First-principles data

formula; space group; system; functional; remark; result; experiment
In2Te; Cmcm; at 1 GPa; r2SCAN; -; "longest distance from In to its first shell of neighbours 3.165 Å; change in volume -3.044 %"; -
MgMnCuPt; F-43m; -; r²SCAN+rVV10; not the ground state; formation energy -0.44 eV/atom; -
La2Mo2C3; C2/m; -; SevenNet-0 (machine-learned potential); -; volume 16.5 Å³/atom; -
NbRh; Pmma; -; PBEsol; -; volume 15.3 Å³/atom; NbRh (P4/mmm): volume = 15.38 Å³/atom (diffraction)
Mg12Ag2AlGa; Cmmm; +0.5% biaxial strain in the (001) plane; mBEEF; -; density of states within about 0.4 eV of the Fermi level 0.370 states/eV per atom; -
Ta2NbMo3; I4/mmm; I4/mmm order with 56% unlike pairs; r2SCAN; -; "density 12.32 g/cm³; mean distance to the nearest neighbour 2.784 Å; lattice constant a 4.549 Å; lattice constant c 19.35 Å"; -
LiLu2NbO6 (lithium lutetium niobium oxide); P2_1/c; +0.8% equibiaxial strain in (010); HISS+SOC; -; electron effective mass 1.34 m_e; -
intermetallic TiNbNi2Zn2; P-3m1; -1.5% equibiaxial strain in (0001); PBEsol; -; "density of states within about 0.2 eV of the Fermi level 0.453 states/eV per atom; energy relative to the unstrained cell 7.968 meV/atom; mean in-plane stress, positive in tension -6.032 GPa"; -
ZrNb2ReS8 (zirconium niobium rhenium sulfide); P3m1; -; r²SCAN+D3(BJ); -; volume 19.7 Å³/atom; -
intermetallic Ir3Fe3Pd; Cmcm; at a pressure of 9 GPa; TM; -; magnetic moment 0.00 μB/atom; -
cesium uranate; Cmmm; under uniaxial strain of +2% in the [100] direction; r2SCAN; -; volume 27.2 Å³/atom; -
ordered Zn0.5Hg0.5S; P3m1; at a pressure of 2 GPa; SCAN; -; electron effective mass 0.10 m_e; -
paramelaconite (Cu4O3); -; -0.8% equibiaxial strain in (110); PBEsol; -; "density of states within about 0.4 eV of the Fermi level 0.442 states/eV per atom; spin polarisation near the Fermi level 3.23 %; largest spin moment on one atom 0.258 μB"; Cu4O3 (I41/amd): ordered moment = 0.46 μB (for Cu, on Cu²⁺, the only magnetic site, by neutron diffraction, on a natural single crystal)
Y3SiC; Pm-3m; -; HSE06; -; volume 21.9 Å³/atom; -
intermetallic Sc2MnGa; P4/mmm; -; MS-B86bl; -; calculated band gap 0.00 eV; -
intermetallic MgCoGa; P4/nmm; -; HSE06; -; bulk modulus 77 GPa; -